Calculated properties

r2SCAN+rVV10 gives RbGdZnSe3 [Cmcm, no. 63] a largest local moment of 6.98 μB, a net magnetization of 0.00 T and a ferromagnetic stabilization energy relative to the lowest competing magnetic order of -2 meV per magnetic atom.
r2SCAN meta-GGA gives K5Cu4O9 [Immm, no. 71] a largest local moment of 0.92 μB, a net magnetization of 0.00 T and a ferromagnetic stabilization energy relative to the lowest competing magnetic order of -1 meV per magnetic atom.
r2SCAN meta-GGA gives Li2MnTl [Fm-3m, no. 225] a largest local moment of 4.33 μB, a net magnetization of 0.72 T, an abs(P(EF)) of 36 % and a ferromagnetic stabilization energy relative to the lowest competing magnetic order of 55.2 meV per magnetic atom.
r2SCAN meta-GGA predicts that AlCr3S6 [Imm2, no. 44] (remark: the magnetic order is undecided) has a largest local moment of 2.74 μB, a net magnetization of 0.19 T and a ferromagnetic stabilization energy relative to the lowest competing magnetic order of -4 meV per magnetic atom.
HSE06 hybrid DFT predicts that LiMnAs [P4/nmm, no. 129] has a largest local moment of 4.30 μB, a net magnetization of 0.00 T and a ferromagnetic stabilization energy relative to the lowest competing magnetic order of -297 meV per magnetic atom. In experiments on it, the ordered moment is 3.72 μB (tetragonal, antiferromagnetic, for Mn, 1.6 K, neutron powder diffraction).
r2SCAN+U predicts that Ag3Mn2F7 [I4/mmm, no. 139] has a largest local moment of 4.17 μB, a net magnetization of 0.00 T and a ferromagnetic stabilization energy relative to the lowest competing magnetic order of -29 meV per magnetic atom.
r2SCAN meta-GGA gives NiMn2Cr3O8 [R-3m, no. 166] (remark: the magnetic order is undecided) a largest local moment of 3.86 μB, a net magnetization of 0.32 T, an abs(P(EF)) of 65 % and a ferromagnetic stabilization energy relative to the lowest competing magnetic order of -15 meV per magnetic atom.
r2SCAN meta-GGA gives U2CoOs [C2, no. 5] a largest local moment of 0.84 μB, a net magnetization of 0.00 T and an abs(P(EF)) of 0.0 %.
r2SCAN meta-GGA predicts that ThCo2Sn2 [P4/nmm, no. 129] has a largest local moment of 1.15 μB, a net magnetization of 0.00 T and an abs(P(EF)) of 0.0 %.
r2SCAN+U predicts that Li3Co5O10 [C2/m, no. 12] has a largest local moment of 1.02 μB, a net magnetization of 0.00 T and a ferromagnetic stabilization energy relative to the lowest competing magnetic order of -14 meV per magnetic atom.
r2SCAN meta-GGA gives K2NiF4-type Sr2CrO4 a largest local moment of 1.59 μB, a net magnetization of 0.00 T, an abs(P(EF)) of 0.0 % and a ferromagnetic stabilization energy relative to the lowest competing magnetic order of -15 meV per magnetic atom.
r2SCAN meta-GGA predicts that BaTl [Pm-3m] has a largest local moment of 0.46 μB, a net magnetization of 0.00 T and a ferromagnetic stabilization energy relative to the lowest competing magnetic order of -37 meV per magnetic atom.
r2SCAN+U gives CrNbF6 [P-1] a largest local moment of 3.13 μB, a net magnetization of 0.50 T and a ferromagnetic stabilization energy relative to the lowest competing magnetic order of 4.3 meV per magnetic atom.
r2SCAN meta-GGA predicts that MnVO4 [Pnc2, no. 30] has a largest local moment of 3.03 μB, a net magnetization of 0.81 T, an abs(P(EF)) of 100 % and a ferromagnetic stabilization energy relative to the lowest competing magnetic order of 34 meV per magnetic atom.
r2SCAN meta-GGA predicts that Gd2AsTe [I41/amd, no. 141] has a largest local moment of 7.04 μB, a net magnetization of 0.00 T, an abs(P(EF)) of 0.0 % and a ferromagnetic stabilization energy relative to the lowest competing magnetic order of -13 meV per magnetic atom.
DFT (PBE) gives EuMg2 [P6/mmm, no. 191] a largest local moment of 6.95 μB, a net magnetization of 0.00 T, an abs(P(EF)) of 0.0 % and a ferromagnetic stabilization energy relative to the lowest competing magnetic order of -1 meV per magnetic atom.
r2SCAN meta-GGA predicts that Cs4CuO4 [P-421c, no. 114] (remark: the magnetic order is undecided) has a largest local moment of 1.03 μB, a net magnetization of 0.15 T and a ferromagnetic stabilization energy relative to the lowest competing magnetic order of 1 meV per magnetic atom.
r2SCAN meta-GGA gives Ca2Fe2RuO8 [C2, no. 5] (remark: the magnetic order is undecided) a largest local moment of 3.84 μB, a net magnetization of 0.00 T and a ferromagnetic stabilization energy relative to the lowest competing magnetic order of -55 meV per magnetic atom.
HSE06 hybrid DFT predicts that Ba3Zr2Os2O12 [Pn-3m, no. 224] has a largest local moment of 1.38 μB, a net magnetization of 0.00 T and a ferromagnetic stabilization energy relative to the lowest competing magnetic order of -83 meV per magnetic atom.
r2SCAN meta-GGA gives OsIF5 [C2/m, no. 12] a largest local moment of 1.30 μB, a net magnetization of 0.00 T and a ferromagnetic stabilization energy relative to the lowest competing magnetic order of -10 meV per magnetic atom.
r2SCAN meta-GGA predicts that Co4H [P63/mmc, no. 194] has a largest local moment of 2.01 μB, a net magnetization of 1.77 T, an abs(P(EF)) of 71 % and a ferromagnetic stabilization energy relative to the lowest competing magnetic order of 129 meV per magnetic atom.
r2SCAN meta-GGA gives YCuMn2O6 [Pmn21, no. 31] a largest local moment of 2.82 μB, a net magnetization of 0.69 T, an abs(P(EF)) of 100 % and a ferromagnetic stabilization energy relative to the lowest competing magnetic order of 27 meV per magnetic atom.
r2SCAN meta-GGA gives Fe6PdInN2 [Fm-3m, no. 225] (remark: the magnetic order is undecided) a largest local moment of 2.46 μB, a net magnetization of 1.55 T, an abs(P(EF)) of 84 % and a ferromagnetic stabilization energy relative to the lowest competing magnetic order of 1 meV per magnetic atom.
r2SCAN+U predicts that MnVF4 [Cmmm, no. 65] has a largest local moment of 4.26 μB, a net magnetization of 0.30 T and a ferromagnetic stabilization energy relative to the lowest competing magnetic order of -9 meV per magnetic atom.